Computed values

Compound  Space group  Case  Method  Remark  Result  measured
clean (100) surface of TiN  -  reaction [C6H6N]* + MoO2Br2 → Br* + [C6H6N]MoO2Br at a full inhibitor layer of aniline (bound by aniline → C6H6N* + ½ H2; 4.5 per nm²), 1.78 nm² cell  rev-vdW-DF2//r2SCAN+rVV10  not checked against measurements; from a constrained structure, not a true saddle; the top may be a constrained point on the way into the layer  transition-state energy (relative to the separated reactants) 1.89 eV  -
Si dangling bond back-bonded to three Si atoms near the Al2O3/Si(001) interface  -  0.9 Å into the Si from interface 1, the upper (001) face of Si against Al2O3, total charge 0, reaction: Si• + H2 → Si-H + H  DFT-r2SCAN  one path at one site in one model; the bonds that change differ from those named; the released atom ends up bonded, not free; the same calculation in HSE06 missed its lab check  forward barrier 0.94 eV; reverse barrier 1.52 eV; reaction energy (final less initial state) -0.58 eV  -
wurtzite GaN  -  Cr_Ga defect, charge 0, spin 3/2, about C1 symmetry, nucleus: Ga with 4 N at 1.94 to 1.96 Å, 3.16 Å from the atom with the most spin  r2SCAN on HSE06 geometries  the isotropic part lacks core polarization; in a test radical the isotropic part was over 25% off the all-electron value  isotropic ⁶⁹Ga hyperfine coupling a 22.7 MHz; axial ⁶⁹Ga hyperfine coupling b (A∥ = a + 2b) 1.09 MHz  -
MeSH adsorbed on bare C54-TiSi2(001)  -  coverage 0.64 per nm², intact  r2SCAN+rVV10  the thin slab distorts; the surface is metastable, as it has a lower form  shortest bond from adsorbate S to surface Ti 2.57 Å; largest change in S-C bond length on adsorption 0.009 Å; largest change in S-H bond length on adsorption 0.006 Å; largest change in C-H bond length on adsorption 0.002 Å  -
polar orthorhombic Hf0.5Zr0.5O2 (space group 29) with cation-site Ca at 3.12% and compensating O vacancies on 1.56% of the O sublattice  -  (001) film at +1% biaxial strain, one quasi-random Zr16Hf15CaO63 cell, single domain, axis 1 the long one and 3 along the polarization as counted from fluorite  DFT-r2SCAN  not checked against measurements  elastic constant C44 83 GPa; elastic constant C55 71 GPa; elastic constant C66 105 GPa  -
isolated neutral H–Te diatomic system  -  lowest electronic state found, positive if the Te end is positive  scalar-relativistic r2SCAN  -  dipole moment (0.6 Å apart) -0.67 D; dipole moment (0.7 Å apart) -0.88 D; dipole moment (0.8 Å apart) -0.96 D; dipole moment (0.9 Å apart) -0.92 D; dipole moment (1 Å apart) -0.84 D; dipole moment (1.1 Å apart) -0.73 D  -
hydroxylated hexagonal La2O3(0001), with 10.0 OH per nm²  -  C atom (in C2H5S; bonded to 2 H, C and S) of reacted EtSH (split into C2H5S (on La) and H (on O)), coverage 0.83 per nm²  r2SCAN ΔSCF on r2SCAN+rVV10 geometries  its lab check passed, but had no case like this; one of several forms of this termination; the surface is metastable, as it has a lower form; other products may be lower; a little less sure, as it converged slowly  core-level C 1s binding energy (from the vacuum level of the adsorbate-free surface, calibrated to one measured line) 289.08 eV  -
the gas-phase dissociation NbF4Cl → NbF3Cl + F  -  -  r2SCAN-D4//ωB97X-D3(BJ)  not checked against measurements  bond dissociation energy at 0 K 5.36 eV  -
wurtzite AlN with 16.7% Li and 16.7% V on the cation sublattice  -  stress-free, one quasi-random Al32Li8V8N48 cell, single domain  DFT-HSE06  the same calculation in r2SCAN+rVV10 missed its lab check; only r2SCAN+rVV10 found the lowest electronic state  piezoelectric constant d33 20.2 pm/V; piezoelectric constant d31 -5.4 pm/V; piezoelectric constant d15 -3.0 pm/V; piezoelectric constant d33,f of a clamped film (along c) 14.41 pm/V  -
clean NiSi(010) surface (indexed in Pnma with b as the shortest axis)  -  surface Si atom (bonded to 4 Ni and Si, and to C of the adsorbate; 0.2 Å above the adsorbate-free surface's top heavy atom) beside reacted AlMe2(OiPr) (split into C4H10AlO (on Ni and Si) and CH3 (on Si)), coverage 0.44 per nm²  PBEsol ΔSCF on r2SCAN+rVV10 geometries  its lab check passed, but had no case like this; the thin slab distorts; the surface is metastable, as it has a lower form; other products may be lower  core-level Si 2p3/2 binding energy (from the Fermi level, calibrated to one measured line) 99.53 eV; core-level Si 2p3/2 binding-energy shift (relative to the substrate's own line) -0.24 eV  -
fcc Cu/FeB-type HfSi interface with (111)/(010) orientation  -  listed from the bottom up, matched at 12:2 surface cells, strained by up to 2.3%, each crystal's close-packed rows turned from the last one's by 1°  PBEsol+SOC + Landauer transport  the same calculation in r2SCAN missed its lab check on sharp joins of pure metals; an idealized interface  specific resistance 5.40 fΩ m²; mean electron reflection probability (incident from the lower Cu) 88.7 %; mean electron reflection probability (incident from the upper HfSi) 45.6 %; Landauer conductance per area 0.1245 ×10¹⁵ S/m²  -
titanium-doped HfO2 in the polar Pca2_1 phase, Ti on 6.25% of cation sites  -  (001) film at -2% biaxial strain, one quasi-random Hf30Ti2O64 cell, single domain, axis 1 the long one and 3 along the polarization as counted from fluorite  r2SCAN+rVV10  not checked against measurements  piezoelectric constant d33,f of a clamped film (along its normal) -1.75 pm/V  -
MoPt  Pmma  -  DFT-PBEsol  -  lattice constant a 4.454 Å; lattice constant b 2.7192 Å; lattice constant c 4.9136 Å  a = 4.475, b = 2.729, c = 4.914 Å (on the paper's own axes)
Σ9 (221)[1-10] symmetric tilt boundary in fcc Al  -  -  RPBE  not checked against measurements  work of separation 1.27 J/m²  -
GeTe model cluster GeH2(OH)-TeGeH3 at the second transition state of its germanium–tellurium bond scission by HF in aqueous medium  -  3 further explicit waters, etchant at 1 mol/L, associative path; at this point: Ge-Te breaks  ωB97M-V/SMD//B3LYP-D4  -  Ge-Te Wiberg bond order (bond to the leaving group) 0.07; intrinsic atomic orbital charge on the central Ge 1.23 e; intrinsic atomic orbital charge on the leaving Te -0.78 e  -
rutile TiO2 supercell (8 formula units) with 1 Ga and 1 Sb substituting for Ti atoms  -  lowest arrangement found, stress-free, space group Imm2, the ideal rutile cell's axes a ≤ b, single domain at 0 K and fixed strain  DFT-PBEsol  the same calculation in r2SCAN+rVV10 missed its lab check; the cell is polar, so this may be a frozen ferroelectric's response; undoped rutile TiO2 comes out much too soft  permittivity between fields of ±1 MV/cm (along b) 147; polarization induced by 1 MV/cm (along b) 12.95 μC/cm²; energy density stored at 1 MV/cm (along b) 5.39 J/cm³  -